Simulation summary

1. VWTaC3 in R3, rhombohedral: r2SCAN mean atomic volume 10.4 Å3/atom
2. Co3MnTb2Si4 in C222, orthorhombic: PBEsol mean atomic volume 14.3 Å3/atom
3. ScZrPd4Ga2 in P-6m2: r2SCAN+SOC mean atomic volume 17.0 Å3/atom
4. AlCuNiTi in P63mc, hexagonal: r2SCAN+rVV10 mean atomic volume 13.3 Å3/atom
5. V2CdO6 in C2/m, monoclinic: PET-OMAD-S (machine-learned potential) mean atomic volume 14.2 Å3/atom [experiment: volume = 12.01 Å³/atom (diffraction)]
6. Y3BiO in Pm-3m: TPSS mean atomic volume 22.1 Å3/atom
7. zinc-blende CdSe, +3% uniaxial strain parallel to [111]: SevenNet-0 (machine-learned potential) mean atomic volume 30.3 Å3/atom [experiment: unstrained CdSe (P63mc): volume = 28.05 Å³/atom (diffraction)]
8. AuGaSe2 in P-4m2: rev-vdW-DF2 mean atomic volume 25.5 Å3/atom
9. NiPt2Sc in Cmmm, orthorhombic: MS-B86bl mean atomic volume 14.7 Å3/atom
10. SnThRbCsS4 in P2/m, monoclinic: mBEEF mean atomic volume 31.1 Å3/atom
11. RhNaF6 in R-3, rhombohedral: r2SCAN mean atomic volume 13.1 Å3/atom
12. InB2P2Sb in P3m1: PBEsol mean atomic volume 17.9 Å3/atom
13. GaNiTi in P-62m, hexagonal: r2SCAN mean atomic volume 13.6 Å3/atom [experiment: volume = 14.08 Å³/atom (diffraction)]
14. ScPo in P63/mmc, hexagonal: MS-B86bl (remark: doubtful: it relaxed to a cell whose proportions differ from the given one's by over 8%) mean atomic volume 28.0 Å3/atom [experiment: volume = 26.50 Å³/atom (diffraction)]
15. AlBN2 in Pmc21, -2.4% biaxial strain in the (100) plane: PET-OMat-S (machine-learned potential) mean atomic volume 7.9 Å3/atom
16. Al3OsMn2 in P4/mmm, tetragonal: MACE-MPA-0 (machine-learned potential) mean atomic volume 13.5 Å3/atom
17. ZnAg3La2 in Cm, monoclinic: HSE06 mean atomic volume 24.3 Å3/atom
18. CdSn2Pb2Te5 in P3m1, trigonal: SevenNet-l3i5 (machine-learned potential) mean atomic volume 35.1 Å3/atom
19. NiAs-type NbS in P63/mmc: LDA mean atomic volume 14.9 Å3/atom [experiment: volume = 15.42 Å³/atom (diffraction)]
20. ZnCu2SiO4 in C2/m, monoclinic: SevenNet-l3i5 (machine-learned potential) mean atomic volume 10.8 Å3/atom
21. ordered Cd0.5Hg0.5S in I-42d, tetragonal: optB88-vdW mean atomic volume 26.5 Å3/atom
22. PbCsSb in P3m1, trigonal: r2SCAN mean atomic volume 43.4 Å3/atom
23. GaAg2BSSe3 in P1, triclinic: r2SCAN mean atomic volume 21.0 Å3/atom
24. Ni2ZrP2 in P-3m1, trigonal: LDA mean atomic volume 13.7 Å3/atom